DFT results

## molybdenum monoarsenide (P-6m2, #187)
PBEsol results
electronic density of states near the Fermi level (within about 0.2 eV): 0.450 states/eV per atom
mean Fermi velocity ⟨vF⟩: 5.526 10⁵ m/s
direction-averaged Drude plasma frequency: 5.038 eV
ħω_p,ab: 4.776 eV
unscreened plasma frequency along c: 5.525 eV
bulk resistivity × MFP, directional mean: 12.25 10⁻¹⁶ Ω m²

## TaNb2W2Mo (Cmmm)
GAM results
electronic density of states near the Fermi level (within about 0.2 eV): 0.824 states/eV per atom

## NbW2VC4 (Cmm2, #35)
r2SCAN+SOC results
electronic density of states near the Fermi level (within about 0.2 eV): 0.660 states/eV per atom

## BaMg2AgAu (I4mm)
HISS+SOC results
electronic density of states near the Fermi level (within about 0.2 eV): 0.430 states/eV per atom

## hexagonal Fe3Sn, uniaxial strain ε = +1% along [1-100]
HSE12 results
electronic density of states near the Fermi level (within about 0.2 eV): 0.267 states/eV per atom
spin polarization P close to the Fermi level: -18.23 %
maximum spin magnetic moment on a single atom: 3.171 μ_B
measured: unstrained Fe3Sn (P63/mmc): ordered moment 2.2 μB (for Fe, saturation magnetisation)

## MoPtAl2 (P4/mmm), -1% biaxial strain in the (001) plane
rev-vdW-DF2 results
electronic density of states near the Fermi level (within about 0.2 eV): 0.708 states/eV per atom
mean Fermi velocity ⟨vF⟩: 3.316 10⁵ m/s
strain-induced change in total energy: 1.186 meV/atom
direction-averaged in-plane stress σip (positive for tension): -1.081 GPa

## MnRh2Al3 (P4/mmm, #123), (001) in-plane biaxial strain of +1.5%, no out-of-plane cell relaxation
LDA (VWN) results
electronic density of states near the Fermi level (within about 0.2 eV): 0.394 states/eV per atom
spin polarization P close to the Fermi level: -3.28 %
maximum spin magnetic moment on a single atom: 2.271 μ_B

## barium magnesium rhenium oxide (Fm-3m, #225)
PBEsol results
electronic density of states near the Fermi level (within about 0.2 eV): 0.479 states/eV per atom
spin polarization P close to the Fermi level: 36.79 %
maximum spin magnetic moment on a single atom: 0.409 μ_B

## Ta3Sn (Pm-3n, #223), -1.2% isotropic strain within the (001) plane
optB88-vdW results
electronic density of states near the Fermi level (within about 0.2 eV): 1.199 states/eV per atom
strain-induced change in total energy: 4.482 meV/atom
direction-averaged in-plane stress σip (positive for tension): -3.686 GPa

## TiTa2Ru5Al2 (P4/mmm, #123)
r2SCAN+SOC results
electronic density of states near the Fermi level (within about 0.2 eV): 0.269 states/eV per atom

## Ag3Sb (Pmmn), +2.25% biaxial strain in the (010) plane, other dimensions held
PBEsol results
electronic density of states near the Fermi level (within about 0.2 eV): 0.237 states/eV per atom
strain-induced change in total energy: 11.68 meV/atom
direction-averaged in-plane stress σip (positive for tension): 4.176 GPa

## CdCo2P2 (I4/mmm), -0.75% biaxial strain in the (100) plane
WC results
electronic density of states near the Fermi level (within about 0.2 eV): 0.617 states/eV per atom

## BaRuCuGe2 (I-4m2, #119)
PBEsol results
electronic density of states near the Fermi level (within about 0.2 eV): 0.605 states/eV per atom
Hill shear modulus: 31.19 GPa
polycrystalline Young's modulus (Hill): 80.84 GPa
elastic tensor component C11: 114.1 GPa
elastic tensor component C12: 43.86 GPa
elastic tensor component C13: 56.71 GPa

## TaAlPt4 (F-43m, #216)
PBEsol results
electronic density of states near the Fermi level (within about 0.2 eV): 0.568 states/eV per atom

## Nb6WAl (Pm-3, #200)
r2SCAN results
electronic density of states near the Fermi level (within about 0.2 eV): 0.733 states/eV per atom

## ScPtPd2 (P4/mmm, #123), external pressure of 10 GPa
LDA results
electronic density of states near the Fermi level (within about 0.2 eV): 0.751 states/eV per atom
mean Fermi velocity ⟨vF⟩: 3.608 10⁵ m/s

## Sc2Y (P6/mmm, #191)
vdW-DF-cx results
electronic density of states near the Fermi level (within about 0.2 eV): 2.017 states/eV per atom
mean Fermi velocity ⟨vF⟩: 2.130 10⁵ m/s
direction-averaged Drude plasma frequency: 3.491 eV
ħω_p,ab: 3.307 eV
unscreened plasma frequency along c: 3.833 eV
bulk resistivity × MFP, directional mean: 10.44 10⁻¹⁶ Ω m²

## molybdenum mononitride (P63/mmc, #194), (10-10) in-plane biaxial strain of +2.4%, no out-of-plane cell relaxation
HSE06 results
electronic density of states near the Fermi level (within about 0.2 eV): 0.295 states/eV per atom
strain-induced change in total energy: 32.92 meV/atom
direction-averaged in-plane stress σip (positive for tension): 21.20 GPa

## rock-salt tantalum carbide, -1% isotropic strain within the (110) plane
AM05 results
electronic density of states near the Fermi level (within about 0.2 eV): 0.300 states/eV per atom
mean Fermi velocity ⟨vF⟩: 9.765 10⁵ m/s
strain-induced change in total energy: 4.658 meV/atom
direction-averaged in-plane stress σip (positive for tension): -7.219 GPa

## Pt2Se3Te (P3m1, #156), external pressure of 1 GPa
LDA results
electronic density of states near the Fermi level (within about 0.2 eV): 0.312 states/eV per atom

## AlBAsSb (R3m, #160)
PBEsol results
remark: doubtful: the cell's symmetry or starting geometry may have kept it from a lower structure
electronic density of states near the Fermi level (within about 0.2 eV): 0.270 states/eV per atom
mean Fermi velocity ⟨vF⟩: 4.751 10⁵ m/s

## Hf2RhZn (Fm-3m, #225)
HSE06 results
electronic density of states near the Fermi level (within about 0.2 eV): 0.695 states/eV per atom
mean Fermi velocity ⟨vF⟩: 4.688 10⁵ m/s
Hill shear modulus: 34.24 GPa
polycrystalline Young's modulus (Hill): 95.48 GPa
elastic tensor component C11: 204.6 GPa
elastic tensor component C12: 123.7 GPa

## orthorhombic OsB2 (Pmmn), at 6 GPa
PBEsol results
electronic density of states near the Fermi level (within about 0.2 eV): 0.204 states/eV per atom
direction-averaged Drude plasma frequency: 4.643 eV
bulk resistivity × MFP, directional mean: 14.86 10⁻¹⁶ Ω m²

## AuAgIn4 (P4/mmm, #123)
LAK results
electronic density of states near the Fermi level (within about 0.2 eV): 0.326 states/eV per atom